DFT results

We ran SCAN on Sr₂GeO₄ (space group Ama2, #40) and found that its average electron effective mass is 0.40 m0. We ran BLYP on wolframite-type MgWO₄ (+1% (001) biaxial strain, out-of-plane dimension fixed) and found that its theoretical lowest direct band-gap energy E_dir is 3.408 eV. When unstrained MgWO4 (wolframite, monoclinic, P2/c) is measured, the band gap is 4.06 eV. When In₃Te₄ (indium telluride) (space group R3̄m, #166) (under uniaxial strain of +1.5% in the [0001] direction) is calculated with rVV10, the density of states within about 0.2 eV of the Fermi energy is 0.254 states/eV per atom, the ΔE vs. the undeformed cell is 0.692 meV/atom and the uniaxial stress (tension positive) is 0.453 GPa. We ran r2SCAN on LuBiC₃N₆ (space group R3, #146) and found that its theoretical energy gap is 3.14 eV. We ran PET-MAD-S 1.6 (machine-learned potential) on HfPtGe (hafnium platinum germanide) (space group P6̄2m, #189) and found that its energy relative to the Pnma phase is 42.45 meV/atom. When Mg2MnPN4 (space group Fmm2) is calculated with PBEsol, the shear modulus (VRH average) is 77.79 GPa, the VRH Young's modulus is 201.5 GPa, the largest normal-mode wavenumber at the simulation cell's Brillouin-zone center is 865.2 cm-1, the maximum atom-resolved spin moment is 3.131 μ_B, the Poisson's ratio (Hill) is 0.295 and the isotropic aggregate V_P is 8.630 km s⁻¹. We ran SCAN on Sr₃Zn intermetallic (space group P4/mmm, #123) (under biaxial strain of +3% in the (001) plane) and found that its theoretical energy gap is 0.00 eV. When GaPbIO₆ (space group P312, #149) is calculated with B3LYP, the theoretical lowest direct band-gap energy E_dir is 3.774 eV. When Ru₇Pt intermetallic (space group Fmm2, #42) is calculated with r2SCAN, the average volume per atom is 13.7 Å³/atom. We ran MACE-MPA-0 (machine-learned potential) on Ba₂CaUO₆ (barium calcium uranium oxide) (space group Fm3̄m, #225) and found that its average volume per atom is 16.9 Å³/atom. We ran PBEsol on Pt₂Cu₂Mn intermetallic (space group R3̄m, #166) (cell parameters taken from Pt₂Cu₂Al) and found that its bulk modulus B_0 is 178 GPa. We ran r2SCAN on Hg₃S₂Te (space group Cc, #9) (Cc-type ordering) and found that its density is 7.566 g/cm³, its mean NN distance is 2.610 angstrom, its a-axis length is 7.517 angstrom, its b-axis length is 13.07 angstrom, its c-axis lattice parameter is 7.513 angstrom and its conventional unit cell angle β is 109.3 deg.